InGa2AsSb2 (P3m1), -1.5% biaxial strain in the (10-10) plane | DFT (PBEsol) | cell volume per atom 28.0 Å3/atom
VCrW (I4mm) | SevenNet-l3i5 (machine-learned potential) | lowest Γ-point phonon frequency excluding acoustic modes (imaginary reported as negative) 154.8 1/cm
AgGaTeS (I212121, No. 24) | DFT (PBEsol) | highest phonon frequency at q = 0 for the cell used in the calculation 313.4 1/cm | mixing energy relative to AgGaS2 and AgGaTe2 in the I-42d structure 37.81 meV atom⁻¹
ZnIn2SnO6 (R-3, No. 148) | DFT (PBEsol) | Debye temperature (elastic) 416.8 K
In3AlP3As (Cm) | PET-OMat-S+D3(BJ) (machine-learned potential) | cell volume per atom 24.7 Å3/atom
bct Sn (I4/mmm) | DFT (PBEsol) | cell volume per atom 26.2 Å3/atom; vs lab value: volume 29.51 Å³/atom (diffraction)
CaPtCuGe2 (I-4m2, No. 119) | SevenNet-0 (machine-learned potential) | formation energy per atom -0.58 eV atom⁻¹
WPt2Ni (I4/mmm, No. 139) | HSE06 hybrid DFT | formation energy per atom -0.26 eV atom⁻¹
Hf2InC MAX phase (P63/mmc, No. 194), at 8 GPa | HSE06 hybrid DFT | cell volume per atom 16.8 Å3/atom
LaScInN3 (Imm2) | DFT (PBEsol) (remark: doubtful: the gap is so narrow that the bands may be inverted) | directional harmonic mean hole mass ⟨1/m_h*⟩⁻¹ 0.617 mₑ
CdPb2Zn2Se5 (R3m, No. 160) | TASK | directional harmonic mean hole mass ⟨1/m_h*⟩⁻¹ 0.653 mₑ
Zr8AgAuIn2 (C2/m, No. 12), +1% biaxial strain in the (001) plane | HISS+SOC | DOS near E_F (about ±0.4 eV) 0.721 states/eV per atom | average of the two in-plane principal stresses (tension taken as positive) -0.159 GPa
Zn2SeTe (R3m, No. 160) | DFT (PBEsol) | lowest Γ-point phonon frequency excluding acoustic modes (imaginary reported as negative) 44.92 1/cm | Tr(κ_L)/3 at 300 K 11.59 W m⁻¹ K⁻¹ | κ_lat ⊥ c at 300 K 11.74 W m⁻¹ K⁻¹ | lattice contribution to the c-axis thermal conductivity at 300 K 11.28 W m⁻¹ K⁻¹ | mean phonon thermal conductivity κ_ph at 300 K, excluding phonon-isotope scattering 12.06 W m⁻¹ K⁻¹
KAgGeCl6 (F-43m) | PET-OMat-S (machine-learned potential) | formation energy per atom -1.08 eV atom⁻¹
Ta2CN (P3m1) | r2SCAN meta-GGA | cell parameter a 3.251 angstrom | c-axis lattice parameter 5.886 angstrom | density ρ 11.95 g/cm3 | avg. NN distance r_NN 2.036 angstrom | shortest center-to-vertex distance in the N coordination polyhedron 2.034 angstrom | first-shell N bond distance (max.) 2.096 angstrom
Cs2TeI4 (I4/mmm, No. 139) | r2SCAN meta-GGA | formation energy per atom -1.24 eV atom⁻¹
Mg2HgZnTe4 (P3m1, No. 156) | rMGGAC | calculated bandgap energy 1.95 eV
Ga3NP2 (I-4m2, No. 119), -3% uniaxial strain along [001] | revPBE0 | calculated bandgap energy 2.00 eV
Sr2OIBr (Ima2, No. 46), +1.5% biaxial strain in the (100) plane, other dimensions held | r2SCAN meta-GGA | lowest Γ-point phonon frequency excluding acoustic modes (imaginary reported as negative) 32.03 1/cm | orientationally averaged electronic relative permittivity ε_r,∞ 3.324 | orientationally averaged refractive index in the long-wavelength limit 1.823
HfTi3P4 (Pm-3m, No. 221) | PET-OMAD-S (machine-learned potential) | shear modulus (VRH average) 74.76 GPa | VRH-averaged elastic modulus E 192.3 GPa | elastic stiffness c11 344.9 GPa | elastic stiffness c12 52.40 GPa | elastic stiffness c44 46.02 GPa | Poisson's ratio from the Hill-averaged bulk and shear moduli 0.286
SrLaBiS (R3m, No. 160) | SevenNet-0 (machine-learned potential) | formation energy per atom -1.51 eV atom⁻¹
LaLuCu2O2Se2 (P4mm), +2% biaxial strain in the (100) plane | DFT (PBEsol) | cell volume per atom 16.8 Å3/atom
Al3GaN4 (Pm-3m, No. 221) | RPA@r2SCAN | formation energy per atom -1.11 eV atom⁻¹
Ba2PtGa (R3m, No. 160) | DFT (PBEsol) | elastic stiffness c33 15.79 GPa | elastic stiffness c44 2.97 GPa | Poisson's ratio from the Hill-averaged bulk and shear moduli 0.335 | longitudinal wave velocity of the polycrystalline aggregate 2.091 km s⁻¹ | transverse wave speed c_T in a polycrystalline solid 1.041 km s⁻¹ | Debye temperature (elastic) 104.8 K